Calculated properties

Compound & Symmetry & System & Method & Remark & top zone-centre optical mode [1/cm] & experiment \\
\hline
Co4NiPd3Si4 & I-42m & on the lattice of Pt4NiPd3Si4 & r2SCAN meta-GGA & doubtful; without LO-TO splitting & 412 & - \\
Ga4SrY & I-4m2 & - & HSE06 hybrid DFT & without LO-TO splitting & 251 & - \\
N3Sc2Sn & Immm & - & DFT (PBEsol) & without LO-TO splitting & 512 & - \\
In3N6Sc2Y & C2/m & - & DFT (PBEsol) & without LO-TO splitting & 591 & - \\
ZnSc3Ru2 & P4/mmm & - & vdW-DF2 & without LO-TO splitting & 276 & - \\
GeHf2Nb2Si & P4mm & - & MACE-MPA-0 (machine-learned potential) & without LO-TO splitting & 342 & - \\
Ni2ScSi2 & I4/mmm & - & r2SCAN meta-GGA & without LO-TO splitting & 464 & - \\
Pb2Se3Te2Zn3 & R3m & - & DFT (PBEsol) & without LO-TO splitting & 204 & - \\
AgHg2InS2Se2 & Cm & - & PET-MAD-S 1.6 (machine-learned potential) & without LO-TO splitting & 277 & - \\
AlInN2 & P-4m2 & - & PBEsol+D4 & without LO-TO splitting & 638 & - \\
La3YO & Pm-3m & at 0.5 GPa & AM05 & without LO-TO splitting & 291 & - \\
Co2Mo & Fd-3m & - & r2SCAN meta-GGA & without LO-TO splitting & 366 & - \\
Al2CaMgPd2 & P-3m1 & - & GAM & doubtful: it relaxed to a cell whose proportions differ from the given one's by over 8%; without LO-TO splitting & 360 & - \\
Cl & Cmce & at 4 GPa & r2SCAN+D3(BJ) & without LO-TO splitting & 489 & Cl (Cmce) at ambient pressure: highest zone-centre phonon = 539 cm⁻¹ (Raman spectroscopy) \\
Ga5P2As2Sb & Imm2 & - & DFT (PBEsol) & without LO-TO splitting & 345 & - \\
BMg2Pt6 & Fm-3m & - & BEEF-vdW & without LO-TO splitting & 588 & - \\